Calculated properties

crystal	symmetry	method	calculated band gap [eV]	experiment
AgNbO(SeO3)2	Cmcm	GW (G0W0 from r²SCAN)	3.69	band gap 3.12 eV (powder, 295 K, diffuse reflectance)
MoSnSr₂O₆	P2₁/c	HSE06	1.41	-
Li₂IrO₃ (lithium iridate)	P1̄	r2SCAN	0.53	Li2IrO3 (C2/m): band gap 0.34 eV (optical conductivity onset)
MgCuP	Pnma	GW (G0W0 from HSE06)	0.73	-